First-principles data

According to Stillinger-Weber (force field), hexagonal zinc telluride (P63mc) has an atomic volume of 28.4 Å³ per atom. As measured, it has a volume of 27.59 Å³/atom (diffraction).
At the DFT-PBEsol level, CdSnSbCl (Amm2) shows an atomic volume of 25.3 Å³ per atom.
At the DFT-PBEsol level, SiGe (P63/mmc) shows an atomic volume of 17.7 Å³ per atom.
At the DFT-PBE level, W3Mo (P2/m) (-1.6% biaxial strain in the (100) plane) shows an atomic volume of 15.7 Å³ per atom.
At the DFT-PBE level, CrMnS2 (P4/mmm) shows an atomic volume of 16.3 Å³ per atom.
According to CHGNet 0.3.0 (machine-learned potential), rock salt yttrium bismuthide has an atomic volume of 32.0 Å³ per atom.
According to PET-MAD-S 1.6 (machine-learned potential), In2Si2O7 (C2/m) (-1% biaxial strain in the (001) plane) has an atomic volume of 11.9 Å³ per atom. As measured, unstrained In2Si2O7 (C2/m) has a volume of 11.89 Å³/atom (300 K, diffraction).
According to DFT-PBE, VNiGe (Pnma) has an atomic volume of 13.1 Å³ per atom.